DFT results

When Ir3Zn [P63/mmc] (spin-orbit: if heavy) is calculated with the Boltzmann equation for a metal (on r2SCAN's electron-phonon coupling, with PBEsol's spin-orbit correction), the ρph(300 K) from r2SCAN with any SOC correction is 159.66 μΩ·cm, the electrical resistivity due to phonon scattering at 300 K in the direction of highest conductivity (r²SCAN plus any spin-orbit coupling correction) is 147.32 μΩ·cm, the resistivity anisotropy ρ_max/ρ_min (r2SCAN, with any spin-orbit correction) is 1.30, the electron MFP at 300 K (r²SCAN, incl. SOC correction if any) is 1.0 nm, the Drude relaxation time at 300 K is 4.53 fs and the r2SCAN square-wire resistivity ρ (w = 8 nm, T = 300 K, any SOC correction included) is 160.8 μΩ·cm. We ran HSE on Pb4SeS3 [R-3m] and found that its calculated VBM–CBM gap is 0.78 eV. When AuPd2Hf2 [I4/mmm] is calculated with r²SCAN, the net spin moment is 0.00 μB per atom. When Zn10LaCa [P6/mmm] is calculated with r²SCAN, the enthalpy of formation is -0.30 eV/atom. When CdGeO3 [C2/c] is calculated with r2SCAN+rVV10, the electron DOS mass is 0.28 m₀, the DOS effective mass md* for holes is 4.70 m₀, the minimum energy separation to the next conduction band for states near the CBM is 3.25 eV, the electron effective mass in the lightest direction is 0.26 m₀, the heaviest principal electron mass is 0.30 m₀ and the magnitude of the exchange splitting of the conduction band edge is 0.00 eV. We ran HSE on AlAgSeS [I212121] and found that its calculated smallest direct band-gap energy Eg,dir is 2.78 eV. We ran r²SCAN on the (311) surface of Sc2CdS4 [Fd-3m] and found that its surface energy σ is 0.74 J m-2. When ZnZr2N [P63/mmc] is calculated with Meep, on r2SCAN, the extinction ratio of the wire-grid polarizer at 365 nm is 24.6 dB and the TM transmittance of the wire grid at 365 nm is 66 %. When forsterite (Mg2SiO4) [Pnma] is calculated with evGW0 from r2SCAN, the evGW0 direct band gap is 8.75 eV. Experiment gives it a band gap of 8.4 eV (forsterite, single crystal). We ran QSGW on La2I3Cl3 [P-6] and found that its calculated VBM–CBM gap is 5.36 eV. When the (201) surface of rynersonite (Ta2CaO6) is calculated with r²SCAN, the E_vac − E_VBM is 6.26 eV. We ran r²SCAN on the (100) surface of Ga2Ag3Ca [Cmmm] and found that its electron work function is 3.98 eV. When chalcopyrite-type ZnGeP2 is calculated with r2SCAN+rVV10, the calculated VBM–CBM gap is 1.38 eV. When it is measured, the band gap is 2.0 eV (single crystal, absorption edge and electroreflectance). When the (10-10) surface of Sr3Ba3As2N2 [P63/mmc] is calculated with r2SCAN+rVV10 (remark: perhaps lowered by a distortion), the surface energy σ is 0.69 J m-2. When the (112) surface of Pt2Th [I4/mmm] is calculated with r²SCAN, the electron work function is 3.81 eV. When Mg2GaAsN4 [Pmn21] (temperature: 300) is calculated with Boltzmann equation in the hybrid HSE06, the average κL at 300 K (HSE06, BTE) is 61.04 W m-1 K-1, the HSE06 Boltzmann-transport lattice thermal conductivity κl along the poorest-conducting direction at 300 K is 46.87 W m-1 K-1, the max/min LTC anisotropy at 300 K (DFT-HSE06 + BTE) is 1.46, the average fractional linewidth Γ/ω at T = 300 K from the HSE06 phonon BTE is 0.51 % and the ratio of coherences' conductivity κC to total lattice thermal conductivity at 300 K (Boltzmann equation, HSE06) is 0.36 %. When the (100) surface of luzonite-type Ga3InP4 [P-43m] is calculated with r²SCAN, the surface energy σ is 1.09 J m-2. We ran Boltzmann equation in PET-MAD, on a structure that the potential relaxed and DFT didn't on Ga2Ca3Ge3O12 [Ia-3d] (temperature: 300) and found that its mean LTC at 300 K (phonon Boltzmann equation, machine-learned force field) is 7.35 W m-1 K-1, its largest principal value of the lattice thermal conductivity tensor at 300 K (machine learning interatomic potential, phonon BTE) is 7.35 W m-1 K-1, its Boltzmann-transport lattice thermal conductivity κl along the poorest-conducting direction at 300 K from a machine-learned force field is 7.35 W m-1 K-1, its MLIP-based Boltzmann-transport lattice thermal conductivity anisotropy (highest/lowest direction) at 300 K is 1.00, its mean lattice contribution to the thermal conductivity at 300 K with all elements monoisotopic (Boltzmann equation, machine-learnt potential) is 7.41 W m-1 K-1 and its MLIP-BTE average phonon linewidth normalized by frequency at 300 K is 1.40 %. We ran r2SCAN+rVV10 on Cd5Te4S [Imm2] and found that its shear elastic modulus is 14 GPa and its Young's modulus of elasticity is 38 GPa. When CaMo6Te8 [R-3] is calculated with r2SCAN+rVV10, from the Fermi surface, the mean free-carrier plasma frequency ωpl is 1.07 eV. We ran AMSET (on r2SCAN's bands) on ZnNa2GeO4 [Pc] and found that its photodiode electron mobility μn is 59.5 cm²/Vs and its μp in the photodiode is 0.9 cm²/Vs. When wurtzite-stannite ZnCu2GeS4 is calculated with HSE, the calculated smallest direct band-gap energy Eg,dir is 1.82 eV. As measured, ZnCu2GeS4 (Pmn21) has a smallest direct gap of 2.38 eV (300 K, electrolyte electroreflectance). When ZnInAsSe [Pmn21] is calculated with r²SCAN, the net spin moment is 0.00 μB per atom. We ran r²SCAN on the (10-10) surface of Hf2SnN MAX phase [P63/mmc] (remark: perhaps lowered by a distortion) and found that its surface energy σ is 1.28 J m-2. When La4HfN5 [I4] is calculated with r²SCAN, the enthalpy of formation is -1.60 eV/atom. When Cr3Mg2YS8 [R-3m] (temperature: 300) is calculated with GGA-PBEsol, the τ_4ph⁻¹/τ_tot⁻¹ of heat-carrying modes (300 K, BTE, PBEsol) is 8.6 % and the PBEsol BTE phonon MFP at 50% thermal conductivity accumulation at 300 K is 81.7 nm. We ran HSE on SrLaGaO4 [P212121] and found that its calculated VBM–CBM gap is 5.43 eV. When MgLi2H4 [Pbam] is calculated with r2SCAN+rVV10, the r2SCAN-BTE κl ∥ a at 300 K is 5.72 W m-1 K-1, the b-axis κl at T = 300 K obtained by solving the BTE with the r²SCAN functional is 5.23 W m-1 K-1, the lattice thermal conductivity along the c axis at 300 K (BTE, r2SCAN) is 9.48 W m-1 K-1, the κ-weighted median phonon MFP (r2SCAN, BTE, 300 K) is 14.2 nm, the directionally averaged lattice thermal conductivity κl at 300 K for a monoisotopic composition (Peierls–Boltzmann equation, r2SCAN) is 7.02 W m-1 K-1 and the Γ_4ph/Γ_total of heat-carrying phonons at 300 K (r2SCAN, BTE) is 15.2 %. We ran r²SCAN on PaN [Fm-3m] and found that its shear elastic modulus is 101 GPa and its Young's modulus of elasticity is 265 GPa. We ran r²SCAN on La3BeCrS7 [P63] (remark: without scattering by spins) and found that its r2SCAN-BTE κl ∥ a at 300 K is 1.93 W m-1 K-1, its b-axis κl at T = 300 K obtained by solving the BTE with the r²SCAN functional is 1.93 W m-1 K-1, its lattice thermal conductivity along the c axis at 300 K (BTE, r2SCAN) is 3.60 W m-1 K-1, its directionally averaged lattice thermal conductivity κl at 300 K for a monoisotopic composition (Peierls–Boltzmann equation, r2SCAN) is 2.52 W m-1 K-1 and its LTC in the direction of easiest heat flow at 300 K from the phonon Boltzmann equation at the r2SCAN level is 3.60 W m-1 K-1. When InSbTe3 [R3m] (temperature: 300, bands: hse06, doping: 19) is calculated with r2SCAN's bands fitted to HSE06's (with spin-orbit coupling), the HSE06+SOC band gap of the bands used (negative for band overlap) is 0.12 eV. We ran HSE on AgPO4 [C2/c] and found that its calculated smallest direct band-gap energy Eg,dir is 2.47 eV.